DFT results

| Compound | Space group | Case | experimental value | Functional | Result |
|---|---|---|---|---|---|
| Hf2TiZr3N4 | Cm | - | - | LAK | density of states within about 0.4 eV of the Fermi energy 0.488 states/eV per atom |
| ordered W₀.₅Mo₀.₅Ge | - | (10-10) film, with a thickness of about 8 Å | - | LDA | work function Φ 4.68 eV |
| monoclinic Pt₃PdGeSi₃ | #6 | - | - | PBE | mean separation ⟨d⟩ between platinum and its 10 closest neighbors 2.708 Å; mean separation ⟨d⟩ between palladium and its 10 closest neighbors 2.726 Å |
| tetragonal ZnTl₂GeSe₄ | #121 | (100) surface plane, film thickness 4.0 Å | - | HSE06@PBE | E_vac − E_CBM 4.50 eV |
| α-cristobalite SiO₂ | #92 | - | volume = 14.40 Å³/atom (338 K, diffraction) | PBEsol | cell volume per atom 14.9 Å³ per atom |
| orthorhombic TiTa₃Si₈ | #21 | - | - | r²SCAN | density of states within about 0.4 eV of the Fermi energy 0.281 states/eV per atom |
| hexagonal WTaS₄ | #187 | neutral vacant S site (next to 3 W), 24-atom supercell | - | PBE+D3(BJ) | density of states within about 0.4 eV of the Fermi energy 0.386 states/eV per atom |
| tetragonal ordered In₀.₇₅Ga₀.₂₅Te | #121 | (100) surface plane, film thickness 8.3 Å | - | PBEsol | ionization potential (IP) 4.96 eV |